Simulation summary

compound & space group & theory & remark & result & measured \\
\hline
CrMnO4 & Cmcm & PBEsol & not the ground state & atomic volume 11.8 Å³ per atom & volume = 12.84 Å³/atom (298 K, diffraction) \\
HfTiSe$_3$ & P2$_1$/m & SevenNet-l3i5 (machine-learned potential) & - & ΔH$_f$ -1.24 eV atom⁻¹ & - \\